Ca$_{2}$Pt$_{9}$B$_{4}$ in #187; DFT (r2SCAN); D$_{calc}$: 13.42 g/cc; formation energy with respect to competing phases: -38 meV per atom; cohesive energy E$_{c}$: 6.01 eV/atom; N(E$_{F}$): 0.18 per eV per atom
NaLi3Cl4 in I-42m; hybrid DFT (HSE06); ΔE$_{f}$: -1.9 eV/atom
LiLaCdAs2 in P-3m1; DFT (r2SCAN); net magnetic moment μ: 0.0 Bohr magnetons per atom
FeO(SO$_{4}$) in #15; DFT (r2SCAN); ΔE$_{f}$: -1.3 eV/atom
KAsF$_{6}$ in #225; DFT (r2SCAN); calculated band-gap energy: 6.9 eV
PdAuSb4 in P2/m; DFT (r2SCAN); mean atomic volume: 25 Å^3/atom
CsCd4S4Br in P3m1; hybrid DFT (HSE06); calculated band-gap energy: 2.4 eV
CsMgPdF$_{5}$ in #74; DFT (r2SCAN); mean atomic volume: 16 Å^3/atom
NiBe in #198; DFT (r2SCAN); D$_{calc}$: 6.24 g/cc; formation energy with respect to competing phases: 170 meV per atom; cohesive energy E$_{c}$: 4.52 eV/atom; N(E$_{F}$): 0.31 per eV per atom [lab value: NiBe (Pm-3m): density = 6.252 g/cm³ (X-ray density)]
KNaSeF$_{6}$ in #149; r²SCAN+rVV10; ΔE$_{f}$: -2.4 eV/atom
CsCoO2 in Cmce; r²SCAN+rVV10; largest altermagnetic band splitting: 0.01 eV; average altermagnetic (AM) splitting of opposite-spin bands: 0.002 eV; energy by which the lowest altermagnetic ordering is favored over its best non-AM competitor: 0.0 meV per magnetic atom
CsKLi$_{2}$Cl$_{4}$ in #82; a learned potential, harmonic, on a structure that the potential relaxed and DFT didn't; minimum optical mode frequency at Γ from a machine-learning force field (MLFF, imaginary modes negative): 46 cm-1; maximum phonon frequency at Γ from a machine-learned interatomic potential (no NAC): 373 cm-1; lowest vibrational wavenumber among modes that double the unit cell (machine-learned force field, negative when imaginary): -34 cm-1; frequency of the most unstable phonon mode with a machine-learned interatomic potential (negative, or 0 if all modes are stable): -34 cm-1; maximum phonon frequency (machine-learning potential): 412 cm-1
AgCuF$_{4}$ in #14; DFT (r2SCAN); calculated minimum direct energy gap: 0.23 eV
Cu$_{2}$Ni$_{2}$PdF$_{10}$ in #14; r²SCAN+U; D$_{calc}$: 5.09 g/cc; formation energy with respect to competing phases: 19 meV per atom
TlBiF4 in P4/mmm; DFT (r2SCAN); r2SCAN electronic dielectric constant: 3.25
SrBe3O4 in P-62c; AFQMC on cohesion (with the RPA's size correction); E$_{coh}$ (AFQMC): 5.93 eV/atom; relative correlation contribution to the cohesive energy: 26 %
FeCrSeO$_{6}$ in #149; r²SCAN+U; calculated minimum direct energy gap: 0.91 eV
LiCrTcO4 in Pc; r²SCAN+U; mean atomic volume: 10 Å^3/atom
Ta2NiB6 in P6mm; DFT (r2SCAN); net magnetic moment μ: 0.0 Bohr magnetons per atom
Li2BaSiSe4 in I-42m; r²SCAN+rVV10; D$_{calc}$: 4.14 g/cc; formation energy with respect to competing phases: -17 meV per atom; cohesive energy E$_{c}$: 4.06 eV/atom [lab value: density = 4.16 g/cm³ (tetragonal, calculated from X-ray cell)]
CuNBr in #164; r²SCAN+D3; mean atomic volume: 21 Å^3/atom
MnRhPtZn in #99; DFT (r2SCAN); ΔE$_{f}$: -0.6 eV/atom
YPt$_{2}$Ge in #194; r²SCAN+rVV10; D$_{calc}$: 12.45 g/cc; cohesive energy E$_{c}$: 6.19 eV/atom; N(E$_{F}$): 0.42 per eV per atom
BaNi$_{4}$O$_{8}$ in #166; r²SCAN+U; site magnetic moment (max.): 1.68 μB; saturation magnetisation μ_0M_s: 0.00 T; energetic preference for ferromagnetism over the lowest-lying alternative ordering: -1 meV per magnetic atom
NdMg$_{2}$Pt$_{3}$In$_{3}$ in #38; the Hubbard-I limit (on PBEsol, with multiplets scaled to measurement); valence state of the f-block ion (Hubbard-I limit): 3; Hubbard-I excitation energy for fⁿ → fⁿ⁺¹ + valence-band hole: 2.3 eV
RbLiWO4 in I-4; DFT (PBE); calculated band-gap energy: 4.8 eV
MnPa2O6 in I4/mmm; r²SCAN+U; mean atomic volume: 13 Å^3/atom
Mn$_{2}$NiAuSb$_{2}$ in #156; DFT (r2SCAN); mean atomic volume: 19 Å^3/atom
pyrochlore Cd$_{2}$Sb$_{2}$O$_{7}$; DFT (r2SCAN); mean atomic volume: 12 Å^3/atom
Ni$_{3}$HgPbS$_{2}$ in #166; DFT (r2SCAN); mean atomic volume: 17 Å^3/atom
Pt8B7 in Cm; DFT (PBE); mean atomic volume: 14 Å^3/atom
Li8NdC in I4/mmm, No. 139; r²SCAN+rVV10; D$_{calc}$: 1.67 g/cc; formation energy with respect to competing phases: 121 meV per atom; N(E$_{F}$): 0.55 per eV per atom